Formula & Space group & System & measured & Functional & Calculated E$_{gap}$ [eV] \\
\hline
GaTe & - & sheet, +6% uniaxial strain in its plane, at right angles to a shortest lattice vector, other dimensions held & - & HSE06@PBE & 1.51 \\
Lu2O2Se & P-3m1 & - & - & HSE06+D3(BJ) & 3.07 \\
K$_4$HfCO$_6$ & Imm2 & - & - & B3LYP & 5.13 \\
YAlB$_2$N$_4$ & Pm & - & - & PBE0 & 3.06 \\
HfMoCN & P3m1 & - & - & rSCAN & 0.00 \\
Rb$_2$PbCdCl$_6$ & P4/mmm & - & - & HSE06@PBE & 1.81 \\
Hf$_3$TiO$_8$ & Pmm2 & - & - & LAK & 3.10 \\
Ti4VCN4 & R3m & -0.75% biaxial strain in the (0001) plane & - & PBE & 0.00 \\
Sn$_3$Ge$_3$N$_8$ & R3 & (0001) biaxial strain, ε = -1.6% & - & PBEsol & 0.81 \\
MgNb2O6 & P-421m & - & MgNb2O6 (Pbcn): optical gap = 4.2 eV (single crystal, 15 K, optical absorption edge) & HSE06@PBE & 4.43 \\
rock-salt AgBr & Fm-3m & - & band gap = 2.5 eV (powder, UV-vis diffuse reflectance) & HSE06@PBE & 1.95 \\
Si2CO6 & C2 & - & - & HSE06@PBE & 8.24 \\